Benchmark for C19H17NO3 (P-1)

Volume. Calculations give 9.13 Å³/atom with r2SCAN+rVV10. In the lab it is 9.63 Å³/atom (296 K, diffraction).